Task: estimate the LDA result for AuI in No. 138.
Answer: mean electron effective mass 0.48 electron masses

Task: estimate the LDA result for Ga3N2As in P3m1 (+1% biaxial strain in the (0001) plane, other dimensions held).
Answer: density of states within about 0.2 eV of the Fermi level 0.106 states/eV per atom

Q: What does MACE-MPA-0 (machine-learned potential) give for LiCa$_2$InO$_4$ in No. 123?
A: The elastic constant C44 is 4.05 GPa.

Task: estimate the PBEsol result for YCrO3 in Pnma (+3% biaxial strain in the (001) plane) (remark: not the ground state).
Answer: net magnetic moment 0.60 μB per atom

Q: What does PBEsol give for Ge$_3$Si$_2$C in No. 156?
A: The lattice constant a is 3.715 Å, the lattice constant c is 9.147 Å, the density is 4.346 g/cm³, the mean distance to the nearest neighbour is 2.166 Å, the shortest distance from Si to its first shell of neighbours is 1.891 Å and the longest distance from Si to its first shell of neighbours is 2.407 Å.

Task: estimate the PBE result for SnGe in No. 186 (+1.2% (11$\bar{2}$0) biaxial strain).
Answer: strain normal to the (11-20) plane -0.668 %

Q: What does PBE give for SbAgSn2Al2 in P-6m2 (remark: doubtful)?
A: The density of states within about 0.2 eV of the Fermi level is 0.348 states/eV per atom.

Task: estimate the r2SCAN result for Hg$_2$SSe in No. 156 (-2.4% (0001) biaxial strain).
Answer: energy relative to the unstrained cell 8.570 meV/atom and mean in-plane stress, positive in tension -1.996 GPa

Q: What does LDA give for ZnIn2S4 in Ama2 (remark: doubtful: it includes the strain energy of another functional's geometry)?
A: The formation energy is -0.69 eV per atom.

Task: estimate the PET-OMAD-S (machine-learned potential) result for SnGeSiN$_4$ in No. 6.
Answer: shear modulus (Hill average) 61.04 GPa and Young's modulus (Hill average) 162.6 GPa

Q: What does TPSS give for LaLuAl$_2$O$_6$ in No. 155?
A: The computed smallest direct gap is 5.170 eV.

Task: estimate the r2SCAN+D3(BJ)-ATM result for VSnS$_4$ in No. 10.
Answer: net magnetic moment 0.17 μB per atom

Q: What does MS2 give for KF in Fm-3m (at 8 GPa)?
A: The volume is 16.1 Å³ per atom.
Experiment gives KF (Fm-3m) at ambient pressure a volume of 19.11 Å³/atom (diffraction).

Task: estimate the PBEsol result for Fe$_9$PtPdNi in No. 38 (-4.5% (100) biaxial strain).
Answer: density of states within about 0.4 eV of the Fermi level 1.158 states/eV per atom, spin polarisation near the Fermi level -30.03 %, largest spin moment on one atom 2.585 μB and mean in-plane stress, positive in tension -8.137 GPa

Task: estimate the GFN1-xTB (tight binding) result for W$_6$ZnSiSe$_6$ in No. 174 (at a pressure of 3 GPa).
Answer: volume 19.3 Å³ per atom

Q: What does PBEsol give for W$_3$Mo$_2$Si$_{10}$ in No. 12?
A: The density of states within about 0.4 eV of the Fermi level is 0.123 states/eV per atom.

Q: What does PBE give for Na$_2$AuP in No. 63 (uniaxial ε_[001] = +1%, ε$_⊥$ = 0) (remark: without LO-TO splitting)?
A: The highest zone-center phonon frequency is 328 cm⁻¹.

Q: What does PBE give for wurtzite ZnSe?
A: The elastic constant C33 is 113.5 GPa, the elastic constant C44 is 22.20 GPa, the Poisson's ratio (Hill average) is 0.297, the longitudinal speed of sound in a polycrystal is 4.269 km/s, the transverse speed of sound in a polycrystal is 2.293 km/s and the elastic Debye temperature is 265.7 K.
In the lab, ZnSe (F-43m) shows a Poisson's ratio of 0.28 (polycrystal, CVD), a longitudinal speed of sound of 4.37 km/s, a transverse speed of sound of 2.46 km/s and a Debye temperature of 276 K (calorimetric, T→0 limit from published cryogenic heat capacities).

Task: estimate the PBEsol result for IrAgGa6 in P-6m2.
Answer: lattice constant a 4.422 Å, lattice constant c 8.121 Å, density 8.674 g/cm³, mean distance to the nearest neighbour 2.592 Å, shortest distance from Ir to its first shell of neighbours 2.553 Å and longest distance from Ir to its first shell of neighbours 2.884 Å

Task: estimate the PBEsol result for GaAlAsSb in No. 160 (-1.5% (0001) biaxial strain).
Answer: computed smallest direct gap 0.434 eV

Q: What does PBEsol give for Ga$_7$P$_4$As$_3$ in No. 146 (ε$_{biax}$ = +1% in the (0001) plane, all other strains zero)?
A: The computed band gap is 0.99 eV.

Task: estimate the PBE result for eitelite Na$_2$MgC$_2$O$_6$ (at a pressure of 7.5 GPa).
Answer: lattice constant a 4.887 Å, lattice constant c 15.79 Å, density 2.904 g/cm³, mean distance to the nearest neighbour 1.539 Å, shortest distance from Na to its first shell of neighbours 2.273 Å and longest distance from Na to its first shell of neighbours 2.273 Å
Measurements on Na2MgC2O6 (R-3) at ambient pressure find a = 4.942, c = 16.406 Å (single crystal, single-crystal X-ray diffraction). Measurements on Na2MgC2O6 (hexagonal, R-3) at ambient pressure find a density of 2.734 g/cm³ (single crystal).

Task: estimate the PBEsol result for Cs3AgO in P63/mmc (-2% biaxial strain in the (10-10) plane).
Answer: static dielectric constant 11.1

Task: estimate the BLYP result for V3AlC2 in P63/mmc (on the lattice of Mo3AlC2).
Answer: computed band gap 0.00 eV